According to SevenNet-l3i5 (machine-learned potential), ordered Na$_2$Si$_{0.5}$Ge$_{0.5}$O$_3$ [Cm] has a polycrystalline shear wave velocity of 3.217 km s⁻¹ and a Debye characteristic temperature from elastic data of 444.4 K. According to PBE+D4, the Sr$_2$CaF$_6$ (11$\bar{2}$0) surface [P$\bar{3}$m1] (7.9 Å slab) (remark: doubtful: it includes the strain energy of another functional's geometry) has a surface formation energy of 0.6 J/m2. According to DFT (PBE), the ordered TiGe$_{0.5}$Si$_{1.5}$ (100) surface [C2] (6.3 Å slab) (remark: doubtful: it includes the strain energy of another functional's geometry) has a surface formation energy of 1.8 J/m2. According to DFT (PBE), the TiTaRe$_2$ (110) surface [Fm$\bar{3}$m] (6.7 Å slab) has a DOS near E$_F$ (about ±0.2 eV) of 1.171 states/eV per atom. At the DFT (PBEsol) level, the PtCu$_2$ (001) surface [I4/mmm] (19.6 Å slab) shows a mean NN distance of 2.526 Å, a vertical distance between the film's topmost and bottommost nuclei of 18.30 Å and a minimum atomic pair distance r$_{min}$ of 2.469 Å. At the DFT (PBEsol) level, the Au$_3$In (100) surface [Pmmn] (9.4 Å slab) (remark: doubtful: it includes the strain energy of another functional's geometry) shows a surface formation energy of 1.0 J/m2. According to HSE06+D3(BJ)-ATM, TiSi2O6 [C2] has a calculated widest gap in the density of states around E$_F$ of 6.126 eV and a calculated electronic gap between occupied and empty levels of 6.126 eV. According to AM05, the dhcp cobalt (0001) surface (4.0 Å slab) has a magnetic moment per atom of 1.6 μB per atom. At the DFT (PBEsol) level, B2 PtAl [Pm-3m] shows a DOS near E$_F$ (about ±0.4 eV) of 0.341 states/eV per atom. According to DFT-LDA, a sheet of 4H-CdI2 [P63mc] (2 layers) has a calculated minimum vertical band gap of 2.448 eV. As measured, CdI2 (P63mc) has a smallest direct gap of 3.8 eV (at an unstated temperature, by optical reflectivity, on a single crystal). According to PET-MAD-S 1.6 (machine-learned potential), AlB2N3 [P3m1] has a formation energy from the elements of -1.1 eV atom⁻¹. At the DFT (PBE) level, Na2CoSnO4 [C2/m] shows a largest single-site spin moment (m$_{max}$) of 2.491 μB. According to DFT (PBEsol), a (001) film of Sr$_2$PdO$_3$ (around 13 angstroms thick, outermost strontium swapped out for barium) has an electron affinity of 2.0 eV. At the DFT (PBE) level, nitrogen on the carbon site in LaB$_5$C [P4mm] (substitution level 1/4) shows a DOS near E$_F$ (about ±0.4 eV) of 0.273 states/eV per atom. According to DFT (PBEsol), the (110) surface of zinc-blende SiGe [F-43m] (3.9 Å film, hydrogen-capped) has a calculated minimum vertical band gap of 2.083 eV. At the DFT (PBEsol) level, La$_2$PN [P4/mmm] (remark: doubtful: it includes the strain energy of another functional's geometry) shows an E$_{mix}$ (ref. LaN and LaP, both Fm$\bar{3}$m) of 281.2 meV per atom.